Simulation summary

compound; space group; case; lab value; functional; remark; average volume per atom [Å^3/atom]
Ta2CoP; Amm2, No. 38; -; -; SevenNet-0 (machine-learned potential); doubtful: it relaxed to a cell whose proportions differ from the given one's by over 8%; 14
Nb3RuMo4; P4/mmm, No. 123; -; -; HSE06; -; 16
ScRhS; F-43m, No. 216; -; -; r2SCAN0; -; 17
Mg2BeHg3Te6; P3m1, No. 156; -; -; r2SCAN+SOC; -; 33
ZnLaScCd; F-43m, No. 216; -; -; HSE06; -; 25
La2PdZnAs2O2; P-4m2, No. 115; uniaxial [100] strain of -0.8%; -; MACE-MPA-0 (machine-learned potential); -; 18
HfTiGe2O8; I-4; -; -; MACE-MPA-0 (machine-learned potential); -; 10
Hf2WAl3; R-3m, No. 166; -; -; r2SCAN+SOC; -; 17
anhydrite II (CaSO4); -; uniaxial [100] strain of -0.8%; unstrained CaSO4 (Cmcm): volume 12.76 Å³/atom (diffraction); PET-OMat-S (machine-learned potential); -; 13
kotulskite (PdTe); P63/mmc; +1.2% biaxial strain in the (10-10) plane; unstrained PdTe (P63/mmc): volume 21.17 Å³/atom (diffraction); HSE06; -; 21
Hf2ZrZn3Al6; C2/m, No. 12; -; -; WC; -; 16
PtCdAgZn; P4mm, No. 99; -; -; AM05; -; 16
Cd2HgSTe2; I-4m2, No. 119; -; -; PBEsol; -; 31
Mg2SiO4; P-3m1, No. 164; under biaxial strain of +2% in the (0001) plane; unstrained Mg2SiO4 (Pnma): volume 10.37 Å³/atom (diffraction); PBEsol; -; 11
Ta3In; Cmmm, No. 65; -; -; PBEsol; -; 18
Sc2Co2MnFeGe4; C222, No. 21; -; -; HSE06; not the ground state; 16
MgHgGe2As4; I-4; +2.4% uniaxial strain along [001]; -; r²SCAN; -; 25
NaLiAg2HfS4; P-42m, No. 111; -; -; PBEsol; -; 24
Zr3Ru2NiGa3; P-62m, No. 189; -; -; HSE06; -; 16
SrCaAg2Ni2Si4; C222, No. 21; -; -; r²SCAN; -; 18
HfZr3Nb4N4; I4mm, No. 107; -; -; PBEsol; -; 14
BiSI; P3m1, No. 156; -; BiSI (Pnma): volume 29.62 Å³/atom (diffraction); r2SCAN+D3(BJ); -; 33
Sc2InN3; Immm, No. 71; uniaxial [100] strain of +2%; -; r²SCAN; -; 12
RbInS2; R-3m, No. 166; -; RbInS2 (C2/c): volume 29.33 Å³/atom (diffraction); AM05; -; 25